Simulation summary

Crystal  Symmetry  System  Theory  Result  expt.
CoCrGeO4  #62  -  PBE+U  lattice parameter a 10.52 angstrom; unit-cell edge length b 6.377 angstrom; c-axis length 5.003 angstrom  -
Al4P3Sb  #160  -  PBE  volume 23.0 A^3/atom  -
BN2Sc  #39  -  rev-vdW-DF2  volume 9.7 A^3/atom  -
Ag4CuNiSb2  #25  -  PW91  electronic DOS in a window of about ±0.2 eV centered on the Fermi energy 0.359 states/eV per atom  -
cubic perovskite lanthanum aluminium oxide  -  under biaxial strain of -1.5% in the (110) plane  SCAN  energy relative to the unstrained structure 7.890 meV/atom; mean in-plane stress (negative in compression) -7.650 GPa  -
AlAs2In3Sb2  #5  under biaxial strain of -1.6% in the (100) plane  rev-vdW-DF2  theoretical VBM–CBM gap 0.00 eV  -
WO3  Pm-3m  -3% uniaxial strain along [110]  WC  energy relative to the unstrained structure 9.028 meV/atom; uniaxial stress (+ tensile, − compressive) -6.883 GPa  -
CuIr  #65  -  vdW-DF-C09  electronic DOS in a window of about ±0.2 eV centered on the Fermi energy 1.067 states/eV per atom; Fermi velocity averaged over the Fermi surface 3.815 10⁵ m/s  -
C2Na2Pt  #164  -  HSE06@PBE  theoretical VBM–CBM gap 1.04 eV  -
akimotoite (magnesium metasilicate)  -  [0001] axis strained uniaxially by +1%  rigid-ion Morse (force field)  volume 9.3 A^3/atom  unstrained MgSiO3 (R-3): volume 8.75 Å³/atom (diffraction)
Co2Cu7Fe3  #115  external pressure of 16 GPa  r²SCAN  electronic DOS in a window of about ±0.4 eV centered on the Fermi energy 0.689 states/eV per atom; DOS spin polarization near EF -63.28 %; largest single-site spin moment (m_max) 2.866 μ_B  -
AlAs2In3P2  #8  under biaxial strain of -1% in the (001) plane  PBEsol  volume 25.1 A^3/atom  -